compound  space group  case  experiment  theory  result
Ti$_3$RhMnCo  I4/mmm, no. 139  -  -  PBEsol  calculated E$_g$ 0.0 eV
Mg$_2$Zn$_3$CdSe$_4$Te$_2$  Cm, no. 8  -  -  r2SCAN  harmonic average of the effective mass of holes over crystal directions 0.422 m₀; highest zone-center phonon frequency of the computed cell 319.5 cm⁻¹; enthalpy of mixing ΔH$_{mix}$ from the P3m1 end members MgZn$_2$Se$_2$Te and MgCd$_2$Se$_2$Te 2.733 meV per atom
ordered InP$_{0.25}$Sb$_{0.75}$  R3m, no. 160  (0001) plane strained biaxially by -1.5%  -  LDA  density of states within about 0.2 eV of the Fermi energy 0.047 states/eV per atom; strain energy 4.560 meV per atom; mean in-plane normal stress in the tension-positive convention -1.588 GPa
MgGeO3  P21/m  -  MgGeO3 (C2/c): volume = 10.88 Å³/atom (293 K, diffraction)  rev-vdW-DF2  average volume per atom 12 Å3/atom
CuAg$_4$Sn  C2/m, no. 12  -  -  AM05  density of states within about 0.2 eV of the Fermi energy 0.264 states/eV per atom
InGa$_2$AlO$_6$  R$\bar{3}$, no. 148  -  -  HSEsol  calculated direct band gap 4.534 eV
BSiPN4  R3  +4.5% biaxial strain in the (10-10) plane, other dimensions held  -  HSE06  calculated direct band gap 5.664 eV
La$_2$Ni$_2$AlSi  P4mm, no. 99  -  -  HSE06  average volume per atom 21 Å3/atom